DFT (r2SCAN) predicts that orthorhombic CNi3Sm5 [Cmcm] has a density of 7.95 g/cm³ and a states at Fermi level of 0.679 per eV per atom.
r²SCAN+DMFT at 600 K with a fixed double counting gives cubic H6Mg2Mn [Fm-3m] (double counting: fixed, bands: r2scan, kelvin: 600) a magnetic ions' share of the states at the poorer edge of the gap by DMFT, taken as 0 if there is no gap or a wide band sets it of 0.00 %.
DFT (r2SCAN) gives cubic Mn3Pd4Te4 [P-43m] a density of 7.54 g/cm³, an energy above competing phases of 49 meV/atom, a cohesive energy of 3.65 eV/atom and a states at Fermi level of 0.34 per eV per atom.
DFT (r2SCAN) gives cubic Ir4ZnZr3 [Im-3m] a density of 13.68 g/cm³, an energy above competing phases of 134 meV/atom, a cohesive energy of 6.62 eV/atom and a states at Fermi level of 0.71 per eV per atom.
DFT (r2SCAN) predicts that orthorhombic Cr2Ir3Mn2Pt [Pmm2] has a formation energy of -0.38 eV/atom.
DFT (r2SCAN) predicts that cubic Co4Si3 [Im-3m] has a calculated band gap of 0.00 eV.
DFT (r2SCAN) gives tetragonal Cu2O4Zr [I41/a] a formation energy of -2.00 eV/atom.
r²SCAN+rVV10 gives monoclinic HfPd2Se6Ta [Cm] (no spin) a calculated band gap of 0.00 eV.
r²SCAN+rVV10 predicts that orthorhombic Ag2O6SbTa [Imma] has a calculated least direct gap of 1.66 eV.
DFT (r2SCAN) gives orthorhombic B3TiVW [Pmn21] a density of 8.83 g/cm³, an energy above competing phases of 43 meV/atom, a cohesive energy of 6.80 eV/atom and a states at Fermi level of 0.22 per eV per atom.
Experimentally, PrCd3 (Fm-3m) has a formation enthalpy of -155.2 kJ/mol (298 K, solution calorimetry in liquid Sn). DFT (r2SCAN) predicts that PrCd3 [Fm-3m] has a formation energy of -0.36 eV/atom.
DFT (r2SCAN) gives a (30-31)-oriented hexagonal Co3Ni surface [P63/mmc] a work function of 4.75 eV.
DFT (r2SCAN) gives YFeScCrN4 [C2/m] a density of 5.63 g/cm³, an energy above competing phases of 60 meV/atom and a cohesive energy of 5.67 eV/atom.
DFT (r2SCAN) gives rhombohedral Dy2Mn3Si [R-3m] (remark: 4f moments left out) a magnetic moment of 0.00 μB/atom.
DFT (r2SCAN) gives trigonal In2O4Zn3 [P-3m1] a density of 6.29 g/cm³, an energy above competing phases of 44 meV/atom, a cohesive energy of 3.68 eV/atom and a states at Fermi level of 0.07 per eV per atom.
DFT (r2SCAN) gives a (31-6)-oriented monoclinic BBe9NO9 surface [Cm] a surface energy of 1.64 J/m2.
DFT (r2SCAN) predicts that a (010)-oriented monoclinic Fe2GeS8Zn3 surface [Pc] has a surface energy of 0.29 J/m2.
PBEsol+DMFT at 600 K with a fixed double counting, paramagnetic gives hexagonal CCrInMo [P-6m2] (double counting: fixed, bands: pbesol, kelvin: 600) a paramagnet's gap by DMFT of 0.0 eV, a mass enhancement by DMFT of 1.51, an electronic heat capacity coefficient γ by DMFT, per formula unit of 13.2 mJ/(mol K²), a paramagnet's largest lasting local moment along one axis by DMFT of 0.72 μB and a largest instantaneous local moment along one axis by DMFT of 2.09 μB.
r²SCAN+rVV10 gives monoclinic La2NPSe4 [P21/c] a magnetic moment of 0.00 μB/atom.
When CaGeO3 (perovskite, Pnma) is measured, the density is 5.17 g/cm³. DFT (r2SCAN) predicts that rhombohedral calcium metagermanate (CaGeO3) [R-3c] has a density of 5.15 g/cm³, an energy above competing phases of 74 meV/atom and a cohesive energy of 5.36 eV/atom.
In the lab, MnO (P63mc) shows a volume of 13.26 Å³/atom (diffraction). hybrid DFT (HSE06) predicts that wurtzite manganese(II) oxide [P63mc] has a volume of 13.2 Å³/atom.
DFT (r2SCAN) gives tetragonal In2N4SiZn [P-42m] a magnetic moment of 0.00 μB/atom.
r²SCAN+rVV10 predicts that tetragonal AlGaNiS4 [P4122] has a largest atomic moment of 1.39 μB, a magnetisation of 0.00 T and a lead of parallel spins over the best other order of -20.9 meV per magnetic atom.
DFT (r2SCAN) gives tetragonal Co8In5Rh2Ti5 [I4/m] a shear modulus of 84 GPa and a Young's modulus of 214 GPa.